DFT results

Crystal	Space group	Case	Theory	Result	experiment
Bi1 In1 Se3	R3m	-	the study of doping limits (r²SCAN+rVV10, against HSE06's band edges)	n-type doping limit below the conduction-band bottom 0.08 eV; p-type doping limit above the valence-band top -0.01 eV	-
Mn1 O4 Ti2	Pnnm	-	r2SCAN meta-GGA	bulk modulus 176 GPa	-
orthorhombic iridium monosilicide	-	(001) facet	r2SCAN meta-GGA	work function 4.83 eV	IrSi (Pnma): work function 5.08 eV (photoemission in UHV)
Cd2 Rh3 Sn1	Cmmm	(151) facet	r2SCAN meta-GGA	work function 4.38 eV	-